Simulation summary

MnVNP (Cc), +1.6% biaxial strain in the (001) plane / r2SCAN meta-GGA (remark: doubtful: the average over energy may be far from the value at the Fermi level itself, and can even change the other way) / electronic DOS in a window of about ±0.4 eV centered on the Fermi energy 0.739 states/eV per atom
Cr$_{3}$P (I-42m) / r2SCAN meta-GGA / electronic DOS in a window of about ±0.4 eV centered on the Fermi energy 0.940 states/eV per atom
ordered Ta$_{0.25}$Nb$_{0.75}$O$_{2}$ (Cmmm) / DFT (PBE) / electronic DOS in a window of about ±0.4 eV centered on the Fermi energy 0.472 states/eV per atom
PdSe2 (Pa-3), +3% biaxial strain in the (001) plane / r²SCAN+rVV10 / electronic DOS in a window of about ±0.4 eV centered on the Fermi energy 0.542 states/eV per atom
ordered Zr$_{0.25}$Ti$_{0.75}$Si (Pm) / DFT (PBEsol) / electronic DOS in a window of about ±0.4 eV centered on the Fermi energy 0.389 states/eV per atom
VSbO$_{2}$Se$_{2}$ (Cmmm) / DFT (PBEsol) (remark: doubtful: the average over energy may be far from the value at the Fermi level itself, and can even change the other way) / electronic DOS in a window of about ±0.4 eV centered on the Fermi energy 0.560 states/eV per atom
AlBAs$_{2}$ (P3m1) / optB88-vdW / electronic DOS in a window of about ±0.4 eV centered on the Fermi energy 0.288 states/eV per atom
TaSiC$_{2}$ (P6$_{3}$mc) / DFT (PBEsol) / electronic DOS in a window of about ±0.4 eV centered on the Fermi energy 0.355 states/eV per atom
Ir11Ni (P-6m2), +2.4% uniaxial strain along [1-100] / optB88-vdW / electronic DOS in a window of about ±0.4 eV centered on the Fermi energy 1.352 states/eV per atom
Ru$_{2}$Co$_{2}$NiSi$_{10}$ (R3m), +1% isotropic strain within the (0001) plane / r2SCAN meta-GGA / electronic DOS in a window of about ±0.4 eV centered on the Fermi energy 0.328 states/eV per atom / E$_{strain}$ 2.679 meV per atom / average in-plane normal stress (+ tensile, − compressive) 3.164 GPa
HfZr3Au6In6 (I-42m), -2.4% biaxial strain in the (001) plane / r2SCAN meta-GGA / electronic DOS in a window of about ±0.4 eV centered on the Fermi energy 0.584 states/eV per atom / average in-plane normal stress (+ tensile, − compressive) -4.046 GPa
MnCoPt (I4mm) / r2SCAN meta-GGA / electronic DOS in a window of about ±0.4 eV centered on the Fermi energy 0.816 states/eV per atom / highest spin magnetic moment among all atomic sites 3.462 Bohr magnetons
Fe13Sn3 (Pm-3m), at 2.5 GPa / DFT (PBE) / electronic DOS in a window of about ±0.4 eV centered on the Fermi energy 0.889 states/eV per atom / spin polarisation near the Fermi level -21.30 % / highest spin magnetic moment among all atomic sites 2.533 Bohr magnetons
Mo$_{2}$V$_{2}$S$_{7}$Se (Pm), uniaxially strained by -2% along [001] / PBE+D3(BJ) / electronic DOS in a window of about ±0.4 eV centered on the Fermi energy 0.315 states/eV per atom / spin polarisation near the Fermi level -22.20 % / highest spin magnetic moment among all atomic sites 0.657 Bohr magnetons / E$_{strain}$ 1.748 meV per atom / stress along the uniaxial loading direction (positive for tension) -1.423 GPa
spinel NiCr$_{2}$O$_{4}$ (Fd-3m), uniaxially strained by -2.25% along [001] / r2SCAN meta-GGA / electronic DOS in a window of about ±0.4 eV centered on the Fermi energy 0.360 states/eV per atom / spin polarisation near the Fermi level 100 % / highest spin magnetic moment among all atomic sites 2.811 Bohr magnetons [measured: unstrained NiCr2O4 (Fddd): ordered moment = 1.83 μB (for Ni, 2 K, neutron powder diffraction)]
Sc$_{5}$Al$_{2}$P$_{7}$ (C2/m), -2% isotropic strain within the (010) plane / vdW-DF-cx / electronic DOS in a window of about ±0.4 eV centered on the Fermi energy 0.160 states/eV per atom / E$_{strain}$ 11.89 meV per atom / average in-plane normal stress (+ tensile, − compressive) -5.598 GPa